Within r2SCAN meta-GGA, orthorhombic ordered Ba$_{0.5}$Sr$_{0.5}$TiO$_{3}$ (Pmma) (2 + 2 superlattice) is found to have an atomic volume of 12.3 A^3/atom. hexagonal Al5 W1 (P6$_{3}$22) was studied in PET-MAD-S 1.6 (machine-learned potential), where its atomic volume equals 15.1 A^3/atom. trigonal ordered Cd$_{0.5}$Hg$_{0.5}$Se (P3m1) (3 + 3 superlattice) was studied in DFT-LDA, where its atomic volume equals 27.8 A^3/atom. Within DFT (PBE), orthorhombic Ta1 V1 (Cmmm) (1 + 1 superlattice) is found to have an atomic volume of 16.1 A^3/atom. Within PET-MAD-S 1.6 (machine-learned potential), monoclinic Al1 Ga1 N1 P1 (Pm) (3 + 3 superlattice) is found to have an atomic volume of 15.2 A^3/atom. hexagonal Bi1 Pt2 Sn1 (P$\bar{6}$m2) was studied in PET-OMAD-S (machine-learned potential), where its atomic volume equals 21.3 A^3/atom. MnP-type PdGe (Pnma) was studied in PET-OMAD-S (machine-learned potential), where its atomic volume equals 15.8 A^3/atom. Experimentally, PdGe (Pnma) has a volume of 15.75 Å³/atom (diffraction). hexagonal ordered Hf$_{0.25}$Ti$_{0.25}$Zr$_{0.5}$N (P$\bar{6}$m2) (2 + 2 superlattice) was studied in PET-OMAD-S (machine-learned potential), where its atomic volume equals 11.0 A^3/atom.